Simulation summary

At the DFT (PBEsol) level, GaSiP in R3m shows a volume of 20.1 Å³/atom.

At the r²SCANh+SOC level, Ra2LaBiO6 in C2/m shows a calculated band gap of 3.35 eV.

According to r2SCAN meta-GGA, Cd3InGa8 in P-4m2 has a density of states within about 0.4 eV of the Fermi level of 0.362 states/eV per atom and a highest zone-centre vibration of the computed cell of 216.2 cm⁻¹.

At the PBEsol+DMFT level, WCrSi2C4 in P3m1 shows a calculated band gap of 0.00 eV.

At the optB88-vdW level, TiBr2 in R3m shows a lowest optical phonon at the zone centre (negative if imaginary) of 117.7 cm⁻¹.

At the PET-OMat-S (machine-learned potential) level, HfPdGe in P-6m2 shows a lowest optical phonon at the zone centre (negative if imaginary) of 88.94 cm⁻¹.

According to LDA (VWN), TaInS2 in P-6m2 (+2.4% uniaxial strain along [0001]) has a calculated band gap of 0.00 eV.

According to r2SCAN meta-GGA, AcSBr in P4/nmm (ε = +2.4% along [001], all other strain components zero) has an energy relative to the unstrained cell of 4.863 meV/atom and a uniaxial stress, positive in tension of 1.980 GPa.

According to r2SCAN meta-GGA, Hf2VMo2 in R-3m (ε = +3.6% along [11-20], all other strain components zero) (remark: without LO-TO splitting) has a highest zone-center phonon of 221 cm-1.

According to r2SCAN meta-GGA, Si2CGe in I-42d (-2.25% biaxial (001) strain at constant perpendicular cell length) has an energy relative to the unstrained cell of 16.18 meV/atom and a mean in-plane stress, positive in tension of -8.011 GPa.

According to GFN1-xTB (tight binding), In3Ga2P4Sb in R3m (remark: without LO-TO splitting) has a highest zone-center phonon of 360 cm-1.

According to rVV10, CuSiO3 in Pmma (+0.5% (001) biaxial strain) (remark: not the ground state) has a volume of 11.8 Å³/atom. Experimentally, unstrained CuSiO3 (R-3) has a volume of 15.50 Å³/atom (diffraction).

At the DFT (PBEsol) level, SnCu in P6/mmm (remark: without LO-TO splitting) shows a highest zone-center phonon of 201 cm-1.

According to M11, yavapaiite-type BaGeP2O8 in C2/m has a calculated band gap of 11.89 eV.

According to HSE06 hybrid DFT, FeP in I41md has a magnetic moment of 0.86 μB/atom.

According to PET-OMAD-S (machine-learned potential), ScZrN2 in P4/mmm (remark: without LO-TO splitting) has a highest zone-center phonon of 537 cm-1.

At the SCAN level, B8 BaO (ε = +2.4% along [1-100], all other strain components zero) shows an energy relative to the unstrained cell of 3.789 meV/atom and a uniaxial stress, positive in tension of 2.649 GPa.

At the r2SCAN meta-GGA level, Ca2BiBr in R-3m (ε = +2% along [0001], all other strain components zero) shows a lowest optical phonon at the zone centre (negative if imaginary) of 32.17 cm⁻¹.

At the HSE06 hybrid DFT level, AgCNTe in Pnnm shows a calculated smallest direct gap of 2.830 eV.

According to BEEF-vdW, CaNb2O6 in C2/m (+0.5% (001) biaxial strain) has a calculated band gap of 3.76 eV.

At the EAM (force field) level, TiTaCu in P4/nmm (external pressure of 9 GPa) shows a lowest optical phonon at the zone centre (negative if imaginary) of 98.27 cm⁻¹.

According to HSE06 hybrid DFT, Hf2AgCu in P4mm has a density of states within about 0.2 eV of the Fermi level of 0.443 states/eV per atom and a mean Fermi velocity of 5.187 10⁵ m/s.

According to DFT (PBEsol), Ga2O3 in Pbcn (+2% uniaxial strain along [001]) has a volume of 9.5 Å³/atom. Experiment gives unstrained Ga2O3 (C2/m) a volume of 10.44 Å³/atom (273 K, diffraction).

According to DFT (PBEsol), dolomite-type SrMgC2O6 (+2% (0001) biaxial strain) has a lowest optical phonon at the zone centre (negative if imaginary) of 88.98 cm⁻¹, a mean electronic relative permittivity of 2.772, a long-wavelength refractive index (mean over directions) of 1.665 and a birefringence (extraordinary less ordinary index) of -0.193.